First-principles data

Cs2RuI6 [Fm-3m]; DFT (LDA) (remark: doubtful: the smearing may have much effect on the result); total magnetic moment per atom: 0.22 μ_B/atom
S8Sn2TiV [P2/m], -1% isotropic strain within the (001) plane; rev-vdW-DF2; total magnetic moment per atom: 0.05 μ_B/atom
Mn2CoSi3 [Cmmm]; AM05 (remark: not the ground state); total magnetic moment per atom: 0.62 μ_B/atom
CrPt3 [I4/mmm], spin-parallel state; TM; total magnetic moment per atom: 0.52 μ_B/atom [experiment: Cr0.25Pt0.75 (Pm-3m): saturation moment per atom 0.63 μB (spontaneous magnetization)]
Co3Sn2Ti2 [R3m]; DFT-PBEsol; total magnetic moment per atom: 0.14 μ_B/atom
iron(II) pyrophosphate [P21/c]; AM05; total magnetic moment per atom: 0.73 μ_B/atom
CrPt12Zn3 [P4/mmm]; DFT-HSE06; total magnetic moment per atom: 0.16 μ_B/atom
CdCrPt2 [P4/mmm]; DFT (LDA); total magnetic moment per atom: 0.00 μ_B/atom
S6Se2VW3 [P3m1]; r2SCAN+D3(BJ)-ATM; total magnetic moment per atom: 0.08 μ_B/atom
B2GeNp [R-3m]; DFT-r2SCAN; total magnetic moment per atom: 0.92 μ_B/atom
BaF6InV [P3m1], uud state; DFT (LDA); total magnetic moment per atom: 0.07 μ_B/atom
BaBr6V [R-3]; DFT-r2SCAN; total magnetic moment per atom: 0.12 μ_B/atom
CoCu3In2 [Cm]; DFT-PBEsol; total magnetic moment per atom: 0.17 μ_B/atom
MnTe [P4/nmm]; DFT (LDA) (remark: not the ground state); total magnetic moment per atom: 0.77 μ_B/atom
Co2La2Mg [Cmmm]; WC; total magnetic moment per atom: 0.26 μ_B/atom
iron digermanide [P4/mmm], antiferromagnetic order between adjacent (110) planes; DFT-HSE06; total magnetic moment per atom: 0.00 μ_B/atom